Simulation summary

r2SCAN+rVV10 run on (11-1)-oriented triclinic NbS2ICl surface (space group P-1) finished: surface energy per unit area = 0.29 J/m^2
r2SCAN run on trigonal Ru3P2 (space group P-3m1) finished: net magnetization = 0.00 μ_B/atom
HSE06 run on monoclinic PbSrO2 (space group P2_1/m) finished: theoretical band gap = 3.21 eV
r2SCAN+rVV10 run on orthorhombic Ge3Se4 (space group P2_12_12_1) finished: atomic volume = 26.8 Å^3/atom
HSEsol run on monoclinic CdCu2SiSe3S (space group Cm) finished: theoretical band gap = 1.71 eV
HSE06 run on triclinic AlGa3O6 (space group P-1) finished: theoretical smallest direct band-gap energy E_g,dir = 4.72 eV; vs observed: Al0.5Ga1.5O3 (alloy, monoclinic beta, C2/m): band gap 5.15 eV (film, XPS energy loss onset)
r2SCAN run on (110)-oriented orthorhombic GaScZnO4 surface (space group Imma) finished: surface energy per unit area = 1.18 J/m^2
r2SCAN run on (170)-oriented orthorhombic In2PtCa surface (space group Cmcm) finished: surface energy per unit area = 0.88 J/m^2